DFT results

1. Sn2BaCaO6 [P4/mmm, #123]: DFT (PBE) volume 14.0 Å³/atom
2. Zr2N2O [I4/mmm, #139], at 1.5 GPa: DFT-LDA volume 17.0 Å³/atom
3. Ga3P2Sb [P3m1, #156]: DFT (r2SCAN) volume 22.9 Å³/atom
4. AlInSc2N4 [R3m, #160], +0.5% biaxial strain in the (0001) plane: DFT (PBEsol) volume 10.9 Å³/atom
5. WNbS4 [P-6m2]: DFT-LDA volume 17.7 Å³/atom
6. Ti4HfC2N3 [Imm2, #44], +1% biaxial strain in the (001) plane: DFT (PBE) volume 10.5 Å³/atom
7. ordered W0.25Mo0.75Te2 [Imm2, #44], +1% uniaxial strain along [100]: rev-vdW-DF2 volume 25.5 Å³/atom
8. Hf2TiSe4Te2 [P3m1], +2.4% biaxial strain in the (0001) plane: r2SCAN+D3(BJ) volume 26.8 Å³/atom
9. In [R-3m]: DFT-LDA volume 25.1 Å³/atom; vs expt.: In (I4/mmm): volume = 26.02 Å³/atom (diffraction)
10. SnPb2Se3 [P-3m1, #164]: DFT (PBE) volume 29.4 Å³/atom
11. ZrFe2BaO6 [P4/mmm, #123]: DFT (r2SCAN) (remark: doubtful) volume 11.4 Å³/atom
12. PbCa3Se [Pm-3m, #221], at 1 GPa: PW91 volume 32.2 Å³/atom
13. VTaS5 [I4mm, #107], at 1 GPa: DFT-LDA volume 29.5 Å³/atom
14. GeSiO4 [P21/c], +2.25% uniaxial strain along [001]: DFT (r2SCAN) volume 8.6 Å³/atom
15. AlInO3 [Pm-3m, #221]: DFT (PBE) volume 10.3 Å³/atom
16. cubic WO3, -2% uniaxial strain along [001]: DFT (PBE) volume 13.8 Å³/atom; vs expt.: unstrained WO3 (P21/c): volume = 13.24 Å³/atom (diffraction)
17. Ba2LaNbO6 [C2/m], +1% biaxial strain in the (100) plane: PET-MAD-S 1.6 (machine-learned potential) volume 16.4 Å³/atom; vs expt.: unstrained Ba2LaNbO6 (C2/m): volume = 16.10 Å³/atom (diffraction)
18. K2SeBr6 [Fm-3m, #225], -2% uniaxial strain along [111]: DFT (PBE) volume 33.5 Å³/atom; vs expt.: unstrained K2SeBr6 (Fm-3m): volume = 30.91 Å³/atom (diffraction)
19. BaSrSnTiO6 [Pmmm]: DFT (PBEsol) volume 12.9 Å³/atom
20. monoclinic Ga2Se3, -1.5% biaxial strain in the (001) plane: DFT (PBEsol) volume 23.9 Å³/atom; vs expt.: unstrained Ga2Se3 (Cc): volume = 24.56 Å³/atom (diffraction)
21. CuAu-ordered InGaSb2 [P-4m2], +1% uniaxial strain along [110]: PET-OMat-S (machine-learned potential) volume 33.3 Å³/atom
22. Cr2CdS4 thiospinel, +0.5% biaxial strain in the (001) plane: DFT (PBE) volume 19.7 Å³/atom; vs expt.: unstrained Cr2CdS4 (Fd-3m): volume = 19.05 Å³/atom (diffraction)
23. PbAg2Ba [R-3m, #166]: DFT (PBEsol) volume 28.8 Å³/atom
24. ZnCu4 [P-6m2, #187]: PET-OMAD-S (machine-learned potential) volume 11.7 Å³/atom
25. Ge: PET-OMat-S (machine-learned potential) volume 24.0 Å³/atom; vs expt.: volume = 22.63 Å³/atom (298 K, diffraction)
26. Cr2F5 [C2/c]: PET-OMat-S (machine-learned potential) volume 13.7 Å³/atom; vs expt.: volume = 12.85 Å³/atom (diffraction)
27. MgCd2Zn5O8 [P3m1]: DFT (PBEsol) volume 12.8 Å³/atom
28. marcasite FeTe2 [Pnnm]: SevenNet-0 (machine-learned potential) volume 21.3 Å³/atom; vs expt.: volume = 21.44 Å³/atom (diffraction)
29. TiSi2O6 [C2], -2.4% uniaxial strain along [010]: rigid-ion Morse (force field) volume 14.1 Å³/atom
30. ZnSnCSe [I212121], -1.5% uniaxial strain along [010]: PET-OMAD-S (machine-learned potential) volume 19.1 Å³/atom
31. Cd2Mg2Se3Te [P3m1, #156]: SevenNet-0 (machine-learned potential) volume 30.1 Å³/atom
32. Sc5InYN7 [Cm, #8], +2% biaxial strain in the (001) plane: DFT (PBEsol) volume 12.1 Å³/atom